[PBE] NbMoCN (space group P3m1), neutral Mo vacancy, 36-site supercell: electronic DOS in a window of about ±0.4 eV centered on the Fermi energy = 0.415 states/eV per atom
[HSE06] SnSSe (space group I41md), (110) surface, 5.3 Å film: theoretical Eg^dir = 1.960 eV
[PBE] NiPt(10-10) slab (space group R-3m), slab thickness = 5.5 Å: WF = 5.10 eV
[optB88-vdW] ZrNbC2 (space group R-3m), (11-20) surface, 4.8 Å film (remark: doubtful: it includes the strain energy of another functional's geometry): surface energy = 3.46 J/m^2
[PBEsol] LiMgPtSn (space group F-43m), neutral Pt vacancy, 32-site supercell: mean radial displacement of the defect's first coordination shell (positive outward) = -0.035 angstrom, largest displacement magnitude among host-lattice atoms = 0.075 angstrom
[HSE06@PBE] beta-Ge3N4 (space group P63/m), (0001) surface, 7.8 Å film: theoretical Eg = 1.85 eV
[PBEsol] PtSSe, sheet (remark: doubtful): conduction band minimum below the vacuum level = 4.79 eV
[LDA] Ti3W3Al2C4 (space group P-3m1), substitutional Zr impurity at the Ti site (6-fold site), 16.7% Zr substitution: electronic DOS in a window of about ±0.4 eV centered on the Fermi energy = 0.413 states/eV per atom
[SevenNet-0 (machine-learned potential)] Ag2Nb2N3F3 (space group C2): formation energy per atom = -1.13 eV per atom
[PBEsol] GaAlNP (space group R3m), substitutional Ge impurity at the Al site, substituted fraction x = 1/7: electronic DOS in a window of about ±0.4 eV centered on the Fermi energy = 0.126 states/eV per atom
[PBE] MgRuSn4 (space group I4/mcm), Zn substituting for Mg, 1 in 4: energy of substitution = 0.52 eV
[PBE] GaAl2N3 (space group P-3m1), substitutional C impurity at the N site (site 4 of 4), substituted fraction x = 1/24: theoretical max. energy gap near EF = 1.271 eV, theoretical E_gap (HOMO-LUMO) = 0.000 eV [measured: GaAl2N3 (alloy, P63mc): band gap 4.87 eV (film, optical transmittance and reflectance)]